## Co4PtNi4 (I4/mmm)
SevenNet-l3i5 (machine-learned potential) results
shear modulus (Hill average): 102.6 GPa
Young's modulus (Hill average): 268.2 GPa
elastic constant C11: 389.0 GPa
elastic constant C12: 100.9 GPa
elastic constant C13: 195.0 GPa
elastic constant C33: 322.9 GPa

## Bi3SbSeTe5 (Pm)
HSE06+D3 results
volume: 33 Å³/atom

## CrW3B4 (Imm2), uniaxial [100] strain of +1.5%
r²SCAN results
volume: 10 Å³/atom

## CdCu2SiSe2Te2 (Fmm2), -0.75% biaxial strain parallel to (100)
PET-OMAD-S (machine-learned potential) results
energy relative to the unstrained cell: 0.798 meV/atom
mean in-plane stress, positive in tension: -0.717 GPa

## Bi2InAu2Ag (P-4m2)
SevenNet-0 (machine-learned potential) results
elastic constant C44: 6.31 GPa
Poisson's ratio (Hill average): 0.454
longitudinal speed of sound in a polycrystal: 2.405 km/s
transverse speed of sound in a polycrystal: 0.701 km/s
elastic Debye temperature: 79.69 K

## In2GeSTe2 (P3m1)
LDA results
density of states within about 0.2 eV of the Fermi level: 0.308 states/eV per atom

## gold(II) sulfate (I-4)
rMS-RPBEl results
remark: doubtful: it relaxed to a cell whose proportions differ from the given one's by over 8%
volume: 15 Å³/atom
expt.: AuSO4 (Pbca): volume = 14.71 Å³/atom (diffraction)

## anatase titanium dioxide (I41/amd), +3.38% shear deformation between [001] and [100]
HSE06 results
computed band gap: 3.7 eV
expt.: unstrained TiO2 (anatase, I41/amd): band gap = 3.3 eV (298 K, stated as direct)